DFT results

Compound & Space group & Case & Functional & Remark & Result & experiment \\
\hline
tetragonal Ga24 Nb7 Ti1 & P4/mmm & - & r2SCAN & - & average volume per atom 15.6 Å^3/atom & - \\
cubic Au3 La3 Sb4 & I$\bar{4}$3d & (321)-oriented surface & r2SCAN & may be polar & E$_{surf}$ 0.95 J/m² & - \\
Be2Sn2AsP3 & C2 & Ni on Sn's site & the study of a defect (r2SCAN, along one configuration coordinate) & - & full width at half-maximum (FWHM) of the defect-related PL band at room temperature 0.21 eV; Huang–Rhys parameter S of the defect center 4.2 & - \\
orthorhombic O6 Pb2 Si1 & Ibam & - & r2SCAN & - & enthalpy of formation -1.43 eV/atom & - \\
Nb3Ga & P42/n & - & PBEsol & - & bulk modulus K 178 GPa & Nb3Ga (Pm-3n): bulk modulus = 198 GPa (powder) \\
TiIrO4 & Cmmm & interstitial Ni & r2SCAN & - & binding energy for single-Ni insertion -0.82 eV; partial atomic volume of a single added Ni atom 8.9 Å3; Δμ$_{tot}$ of the cell upon incorporation of a single Ni atom 3.57 μ_B & - \\
tetragonal Cd8 Co1 Te32 Zn23 & P$\bar{4}$2m & - & r2SCAN+rVV10 & - & maximum on-site magnetic moment 2.34 μ_B; magnetic polarization J 0.00 T; magnetic energy difference ΔE = E$_{other}$ − E$_{FM}$ (lowest-energy other order) -4 meV per magnetic atom & - \\
orthorhombic As2 K2 Sn1 & Ibam & - & r2SCAN+rVV10 & - & enthalpy of formation -0.53 eV/atom & - \\
orthorhombic Cu1 Ir2 Y2 & Immm & - & r2SCAN & - & bulk modulus K 131 GPa & - \\
triclinic As1 Ca1 P2 & P$\bar{1}$ & - & HSE06 & - & magnetic moment 0.00 μB per atom & - \\
CaLaMnNbO6 & Pc & - & r2SCAN & - & shear modulus μ 64 GPa; Young's modulus 169 GPa & - \\
triclinic Na$_{2}$Te$_{4}$O$_{9}$ (sodium tetratellurite) & P$\bar{1}$ & ($\bar{1}$11)-oriented surface & r2SCAN & - & E$_{surf}$ 0.32 J/m² & - \\
tetragonal Ni3 Pt4 & I4/mmm & - & r2SCAN & - & shear modulus μ 101 GPa; Young's modulus 266 GPa & - \\
rhombohedral Al1 Cd1 Sb1 Te1 & R3m & - & DD-RSH-CAM with spin-orbit coupling & - & computed bandgap energy 1.72 eV & - \\
La15YCu16O48 & Cm & - & r2SCAN+U & - & shear modulus μ 75 GPa; Young's modulus 195 GPa & - \\
trigonal Al4 Mn2 Ru3 & P$\bar{3}$m1 & (10$\bar{1}$1)-oriented surface & r2SCAN & - & E$_{surf}$ 1.91 J/m² & - \\